Computed values

DFT-PBE gives InGaScAlO6 (space group Cm) an average volume per atom of 12.2 Å^3/atom.
MACE-MPA-0 (machine-learned potential) gives Mg2SiGeN4 (space group Pc) (-0.75% biaxial strain in the (010) plane) an average volume per atom of 11.4 Å^3/atom.
MACE-MPA-0 (machine-learned potential) gives Ge6SSe2Te3 (space group C2) (+1% biaxial strain in the (001) plane) an average volume per atom of 25.8 Å^3/atom.
DFT-PBE predicts that TaNbS5 (space group I4mm) has an average volume per atom of 34.5 Å^3/atom.
DFT-PBEsol predicts that beta-Ag2Se (+1.5% biaxial strain in the (001) plane) has an average volume per atom of 19.2 Å^3/atom. Experimentally, unstrained Ag2Se (P212121) has a volume of 19.86 Å³/atom (290 K, diffraction).
MACE-MPA-0 (machine-learned potential) predicts that In4Ga4N3As5 (space group P3m1) has an average volume per atom of 21.8 Å^3/atom.
DFT-PBEsol predicts that Ti2Ni (space group Fd-3m) (-1.2% uniaxial strain along [001]) has an average volume per atom of 14.4 Å^3/atom. Measurements on unstrained Ti2Ni (Fd-3m) find a volume of 15.11 Å³/atom (diffraction).
DFT-PBEsol gives Co4BC (space group I422) (spins ferromagnetic) an average volume per atom of 8.3 Å^3/atom.
PET-MAD-S 1.6 (machine-learned potential) predicts that ordered Mg7Al0.5Ga0.5 (space group P-6m2) has an average volume per atom of 21.6 Å^3/atom.
PET-OMAD-S (machine-learned potential) gives ordered Ge0.4Si0.6 (space group C2/m) (+1.2% biaxial strain in the (001) plane) an average volume per atom of 21.3 Å^3/atom.
Stillinger-Weber (force field) predicts that ordered ZnS0.5Te0.5 (space group P6_3mc) has an average volume per atom of 24.3 Å^3/atom.
PBE+D3(BJ) predicts that V2Mo2S5Se3 (space group P3m1) has an average volume per atom of 17.9 Å^3/atom.
DFT-r2SCAN gives SrCaSn2O6 (space group P4/mmm) an average volume per atom of 13.2 Å^3/atom.
DFT-PBEsol predicts that InGa2P3 (space group Imm2) (at 2 GPa) has an average volume per atom of 21.2 Å^3/atom.
DFT-r2SCAN gives CoNi7Ge4Si4 (space group Pm) (-2% biaxial strain in the (010) plane) an average volume per atom of 12.3 Å^3/atom.
DFT-PBEsol predicts that Sr2HfFeO6 (space group Fm-3m) (-1.6% biaxial strain in the (001) plane) has an average volume per atom of 11.6 Å^3/atom.
DFT-r2SCAN gives TaTiN2 (space group P4/mmm) (+1.6% biaxial strain in the (001) plane) an average volume per atom of 10.4 Å^3/atom.
DFT-PBEsol gives MgSb2O6 (space group P4_2/mnm) an average volume per atom of 11.3 Å^3/atom. As measured, it has a volume of 10.97 Å³/atom (diffraction).
DFT-PBE gives ordered CdS0.5Se0.5 (space group Cm) (Cm order with 44% unlike pairs) an average volume per atom of 27.9 Å^3/atom.
DFT (LDA) predicts that ordered Ga0.5Al0.5N (space group P4/mmm) (+0.8% biaxial strain in the (001) plane) has an average volume per atom of 8.8 Å^3/atom.
DFT-PBEsol predicts that PbZnSSe (space group P4/mmm) (at 2 GPa) has an average volume per atom of 21.7 Å^3/atom.
DFT-r2SCAN predicts that Cd2ZnS3 (space group I-4m2) (+2% uniaxial strain along [100]) has an average volume per atom of 23.5 Å^3/atom.
PET-OMat-S (machine-learned potential) predicts that CuAlNCl (space group R3m) has an average volume per atom of 16.6 Å^3/atom.
DFT-PBEsol gives In4Al2As3Sb3 (space group C2) an average volume per atom of 29.1 Å^3/atom.
SevenNet-l3i5 (machine-learned potential) gives RbSn2AsBr2 (space group P-6m2) an average volume per atom of 34.0 Å^3/atom.
DFT-PBEsol predicts that SrTiO3 (space group Amm2) has an average volume per atom of 11.8 Å^3/atom. Experiment gives SrTiO3 (Pm-3m) a volume of 11.91 Å³/atom (diffraction).
PBE+D3(BJ) predicts that WMo3S7Se (space group P3m1) has an average volume per atom of 17.6 Å^3/atom.
SCAN gives ZnHgSSe (space group Pmm2) (+1.5% biaxial strain in the (001) plane) an average volume per atom of 24.2 Å^3/atom.
DFT-PBE predicts that KCu2VSe4 (space group Ama2) (-3% biaxial strain in the (100) plane) has an average volume per atom of 24.8 Å^3/atom. When unstrained KCu2VSe4 (Ama2) is measured, the volume is 24.37 Å³/atom (293 K, diffraction).
DFT-PBEsol predicts that LaBi2 (space group Cmce) (-1% biaxial strain in the (010) plane) has an average volume per atom of 31.3 Å^3/atom.
MACE-MPA-0 (machine-learned potential) gives RuCrCN (space group P6_3mc) (at 5 GPa) an average volume per atom of 8.5 Å^3/atom.
optB88-vdW gives RuPI (space group P-6m2) an average volume per atom of 22.6 Å^3/atom.